With PBE, we obtain for V2InAgO6 (P4/mmm) (remark: doubtful) a largest on-site spin moment of 0.303 μB. Calculations on AgMg14Sb (P-6m2) with r2SCAN yield a cell volume per atom of 21.8 Å^3/atom. With r2SCAN, we obtain for rutile TiO2 a calculated minimum direct band gap of 2.374 eV. In the lab, it shows a smallest direct gap of 3.2 eV (rutile). With PBEsol, we obtain for FeCu (R-3m) a net spin moment of 1.14 μ_B/atom. When FeCu (alloy, Fm-3m) is measured, the saturation moment per atom is 1.162 μB (0 K, saturation magnetization). With PBEsol, we obtain for ordered HgSe0.5Te0.5 (R-3m) (on the lattice of Cd2SeTe) a calculated VBM–CBM gap of 0.00 eV. With r²SCAN+rVV10, we obtain for PtSeTe (P3m1) a formation energy per atom of -0.43 eV/atom. Calculations on Au (Fm-3m) with LDA yield a cell volume per atom of 16.9 Å^3/atom. When it is measured, the volume is 16.96 Å³/atom (diffraction). Calculations on Ru3VHf2Si3 (Amm2) with SCAN yield an average DOS within approximately ±0.2 eV of the Fermi level of 0.453 states/eV per atom, a degree of spin polarisation around EF of 26.64 % and a largest on-site spin moment of 1.497 μB. Calculations on Sc2PBr (P4/mmm) with r²SCAN+rVV10 yield an average DOS within approximately ±0.2 eV of the Fermi level of 1.122 states/eV per atom and a mean magnitude of the group velocity on the Fermi surface of 2.794 10⁵ m/s. With PBEsol, we obtain for ordered Hf0.4Ti0.6N (R-3m) an average DOS within approximately ±0.2 eV of the Fermi level of 0.398 states/eV per atom. Calculations on RbOH (Cmcm) (+2% biaxial strain in the (001) plane, other dimensions held) with PW91 yield a calculated VBM–CBM gap of 2.83 eV. Calculations on ScLuTe2 (R-3m) with SevenNet-0 (machine-learned potential) yield a K0 of 57 GPa. Calculations on CsAgO (I4/mmm) (started as I-4m2) with B3LYP yield a calculated VBM–CBM gap of 3.18 eV. Calculations on MnRbSb (P4/nmm) (on the lattice of CsMnSb) with r2SCAN yield a calculated minimum direct band gap of 1.030 eV. With HSE06, we obtain for ZrLa2N2S2 (P-6m2) a calculated VBM–CBM gap of 1.14 eV. Calculations on β-Si3N4 with r2SCAN yield a cell volume per atom of 10.4 Å^3/atom. As measured, it has a volume of 10.40 Å³/atom (295 K, diffraction).